First-principles data

VCr2 (Fd-3m)
functional: DFT-HSE06
remark: doubtful: it includes the strain energy of another functional's geometry
formation energy: 0.8 eV/atom

rhombohedral Mg2PtCu3 (R-3m)
functional: DFT-PBEsol
formation energy: -0.4 eV/atom

tetragonal Fe4MnCoPt4Ni2 (P4mm), periodic 1/1 multilayer
functional: MACE-MPA-0 (machine-learned potential)
formation energy: -0.1 eV/atom

tetragonal RuCoCuAl (P4mm)
functional: PET-OMat-S (machine-learned potential)
formation energy: -0.1 eV/atom

monoclinic ordered Ta0.5Nb0.5As2 (P2/m), periodic 1/1 multilayer
functional: DFT-PBEsol
formation energy: -0.6 eV/atom

M'-type yttrium tantalate
functional: BLYP
remark: doubtful: it includes the strain energy of another functional's geometry
formation energy: -3.6 eV/atom
experiment: formation enthalpy -2067 kJ/mol (M' monoclinic, powder, 298 K, oxide melt solution calorimetry with literature oxide enthalpies)

tetragonal Cu3AsSe2S2 (P-42m), periodic 2/2 multilayer
functional: DFT-r2SCAN
formation energy: -0.2 eV/atom

Hf3Au (P4/mmm)
functional: PET-OMat-S (machine-learned potential)
formation energy: -0.3 eV/atom

tetragonal Pt2NiGa (I4/mmm)
functional: SevenNet-l3i5 (machine-learned potential)
formation energy: -0.5 eV/atom

antiperovskite Sr3SnO (Pm-3m)
functional: r²SCAN+rVV10
formation energy: -1.7 eV/atom

In2Cu5Ir5 (P2/m), 1 + 1 superlattice
functional: MS-PBEl
remark: doubtful: it includes the strain energy of another functional's geometry
formation energy: 0.4 eV/atom

orthorhombic TaWAs2 (Pmc2_1), periodic 1/1 multilayer
functional: rSCAN
remark: doubtful: it includes the strain energy of another functional's geometry
formation energy: -0.3 eV/atom